Computed values

Within PBEsol, BeCd2Se3 in #9 is found to have an isotropic aggregate VS of 2.057 km/s and a θD from elastic constants of 239.2 K.
Within PBEsol, Sc2TaNbO8 in #5 is found to have an isotropic aggregate VS of 3.144 km/s and a θD from elastic constants of 474.7 K.
Within HSE06, Mg3Se2Te in #44 is found to have an isotropic aggregate VS of 2.154 km/s and a θD from elastic constants of 235.3 K.
Within PET-MAD-S 1.6 (machine-learned potential), Cu2Ga2Se2TeS in #5 is found to have an isotropic aggregate VS of 2.289 km/s and a θD from elastic constants of 270.7 K.
Within PBEsol, Sc2InAlN4 in #65 is found to have an isotropic aggregate VS of 5.122 km/s and a θD from elastic constants of 761.8 K.
Within PBEsol, Cd5MgS4Se2 in #25 is found to have an isotropic aggregate VS of 1.879 km/s and a θD from elastic constants of 214.3 K.
When RuGa2 (orthorhombic TiSi2 type, Fddd) is measured, the Debye temperature is 450 K (ceramic, from elastic constants, ultrasonic pulse echo). RuGa2 in #123 was studied in PBEsol, where its isotropic aggregate VS equals 3.001 km/s and its θD from elastic constants equals 391.0 K.
NaInS2 in C2 was studied in PBEsol, where its isotropic aggregate VS equals 2.132 km/s and its θD from elastic constants equals 250.2 K.
Within PET-OMat-S (machine-learned potential), Sr2Ca2Zn2Bi3As in #8 is found to have an isotropic aggregate VS of 1.934 km/s and a θD from elastic constants of 204.6 K.
Na2TiCrSe4 in #10 was studied in PBEsol, where its isotropic aggregate VS equals 2.468 km/s and its θD from elastic constants equals 298.3 K.
Within PBEsol, Pb5S2Te3 in C2/m (remark: doubtful: it relaxed to a cell whose proportions differ from the given one's by over 8%) is found to have an isotropic aggregate VS of 1.865 km/s and a θD from elastic constants of 198.4 K.
Ag2HgSnSe2S2 in #5 was studied in PET-OMAD-S+D3(BJ) (machine-learned potential), where its isotropic aggregate VS equals 1.356 km/s and its θD from elastic constants equals 157.2 K.